At the MS-B86bl level, monoclinic Br6Cs2Nb (C2/m, no. 12) (remark: doubtful: it includes the strain energy of another functional's geometry) shows a formation energy of -1.32 eV per atom.
According to hybrid DFT (HSE06), tetragonal ordered Sn0.5Si0.5As (I-42d, no. 122) (remark: doubtful: it includes the strain energy of another functional's geometry) has a formation energy of 0.11 eV per atom.
According to DFT-PBEsol, tetragonal Fe2O3Pr2Se2 (I4/mmm, no. 139) has a net magnetic moment of 1.19 μB per atom.
According to PET-OMat-S (machine-learned potential), ThSi2-type YSi2 (I41/amd) (+2.4% biaxial strain in the (001) plane) has a volume of 19.3 Å³ per atom. Experimentally, unstrained YSi2 (P6/mmm) has a volume of 17.71 Å³/atom (diffraction).
At the PBEsol+DMFT level, tetragonal AuCo2Fe2Ga2Ni (P-4m2, no. 115) shows a largest lasting moment of a d shell in the paramagnet of 2.360 μB and a largest instantaneous moment of a d shell of 2.616 μB.
According to DFT (r2SCAN), orthorhombic O2Sr (Pnma, no. 62) (-1.6% biaxial strain in the (001) plane) has an onset of strong absorption (10 per μm) of 6.633 eV, a reflectance at 589 nm of 6.918 %, a refractive index at 589 nm of 1.714, an extinction coefficient at 589 nm of 0.000, a refractive index at 193 nm of 1.930 and an extinction coefficient at 193 nm of 0.145.
At the vdW-DF-cx level, Sr2PtH4 (I4/mmm) shows a theoretical band gap of 1.16 eV.
According to G0W0+BSE, triclinic O11Sc2Si4 (P-1, no. 2) has a binding energy of the lowest direct exciton of 1.709 eV, an energy of the lowest bright exciton of 6.346 eV and a refractive index at 589 nm with excitons of 1.605.